Q: What does DFT-r2SCAN give for rhombohedral PbGeTe2 in R3m, no. 160?
A: The volume is 31 Å³ per atom.

Q: What does DFT-r2SCAN give for orthorhombic MnFeSi4 in Cmce, no. 64?
A: The volume is 13 Å³ per atom.

Task: estimate the HSEsol result for orthorhombic PtI2 in Cmce, no. 64.
Answer: volume 35 Å³ per atom

Q: What does DFT-r2SCAN give for tetragonal NbMn2Co4Al in P4/mmm, no. 123?
A: The volume is 12 Å³ per atom.

Task: estimate the DFT-r2SCAN result for rhombohedral KInO2 in R-3m, no. 166.
Answer: volume 14 Å³ per atom

Q: What does DFT-r2SCAN give for PdIBr in P212121?
A: The volume is 32 Å³ per atom.

Q: What does r2SCAN+rVV10 give for tetragonal Cs2SrCdBiAs in P4/nmm, no. 129?
A: The volume is 39 Å³ per atom.

Task: estimate the DFT-r2SCAN result for orthorhombic In5GaSn in Pbcm, no. 57.
Answer: volume 26 Å³ per atom

Q: What does DFT-r2SCAN give for rhombohedral CaGe2B6 in R3m, no. 160?
A: The volume is 13 Å³ per atom.

Q: What does DFT-r2SCAN give for cubic Ni2AlO4 in Fd-3m, no. 227?
A: The volume is 9 Å³ per atom.

Task: estimate the PBE0 result for trigonal GaAlF6 in P312, no. 149.
Answer: volume 10 Å³ per atom

Q: What does DFT-r2SCAN give for LiCa2Pd6 in Fm-3m?
A: The volume is 17 Å³ per atom.

Task: estimate the DFT-r2SCAN result for Sc5Si2S3 in Cmmm.
Answer: volume 18 Å³ per atom

Q: What does DFT-r2SCAN give for orthorhombic CuB6Se2 in Aea2, no. 41?
A: The volume is 13 Å³ per atom.

Task: estimate the DFT-HSE06 result for tetragonal Ir2HgZnIn4 in P4_2/m, no. 84.
Answer: volume 22 Å³ per atom

Q: What does DFT-r2SCAN give for Mg2SeS in P-4m2?
A: The volume is 24 Å³ per atom.

Task: estimate the DFT-r2SCAN result for monoclinic ZnBe13S15 in Cm, no. 8.
Answer: volume 15 Å³ per atom

Q: What does DFT-r2SCAN give for tetragonal ZnAs2 in P4_12_12, no. 92?
A: The volume is 23 Å³ per atom.
In experiments on ZnAs2 (P21/c), the volume is 23.29 Å³/atom (diffraction).

Q: What does DFT-r2SCAN give for hexagonal KNb3C2S2 in P6_3/mmc, no. 194?
A: The volume is 16 Å³ per atom.

Task: estimate the r2SCAN+rVV10 result for HfZrBr8 in C2.
Answer: volume 30 Å³ per atom

Q: What does r2SCAN+U give for orthorhombic CaCo2O4 in Pmmn, no. 59?
A: The volume is 11 Å³ per atom.

Q: What does DFT-r2SCAN give for monoclinic Tl2La2GeSiO8 in P2_1, no. 4?
A: The volume is 15 Å³ per atom.

Task: estimate the DFT-HSE06 result for rhombohedral B18O21N4 in R32, no. 155.
Answer: volume 43 Å³ per atom

Q: What does DFT-PBEsol give for monoclinic Li3NiIr5Zn in Cm, no. 8?
A: The volume is 13 Å³ per atom.

Task: estimate the DFT-r2SCAN result for LaAuPb in P63mc.
Answer: volume 27 Å³ per atom

Task: estimate the r2SCAN+U result for rhombohedral NaBiFeNbO6 in R3, no. 146.
Answer: volume 12 Å³ per atom

Q: What does DFT-r2SCAN give for tetragonal Na2LiAu2Sn2 in P-4m2, no. 115?
A: The volume is 21 Å³ per atom.

Q: What does r2SCAN+U give for monoclinic CrF2 in P2_1/c, no. 14?
A: The volume is 13 Å³ per atom.
Experimentally, it has a volume of 12.96 Å³/atom (diffraction).

Task: estimate the DFT-r2SCAN result for Tl2Zn3Te4 in P-3m1.
Answer: volume 31 Å³ per atom

Q: What does DFT-PBEsol give for orthorhombic Ti3Re6Al in Amm2, no. 38?
A: The volume is 15 Å³ per atom.

Task: estimate the DFT-r2SCAN result for cubic Y2O3.
Answer: volume 15 Å³ per atom
Measurements on it find a volume of 14.90 Å³/atom (295 K, diffraction).

Task: estimate the DFT-r2SCAN result for orthorhombic BeSi2O5 in Ccc2, no. 37.
Answer: volume 12 Å³ per atom